Calculated properties

r²SCAN-L run on Zr3Au2In (P4/mmm) finished: theoretical band gap = 0.0 eV
HISS run on C24H16 (P2_1), P = 8 GPa finished: theoretical band gap = 0.7 eV [expt.: C24H16 (P21): optical gap = 2.21 eV (film, UV-vis absorption onset)]
mTASK run on cyclododecasulfur (sulfur) finished: theoretical band gap = 3.3 eV [expt.: S (native sulfur, Fddd): band gap = 2.6 eV (approximate)]
evGW0@PBEsol run on ε-bismuth oxide (Pccn), uniaxial strain ∥ [100]: +1% finished: theoretical band gap = 3.2 eV [expt.: unstrained Bi2O3 (α, monoclinic, P21/c): band gap = 2.8 eV]